Simulation summary

Ru2TiGe in Fm-3m
functional: B3LYP
lattice constant a: 6.091 Å
observed: a = 6.034 Å (polycrystal, 300 K, powder X-ray diffraction)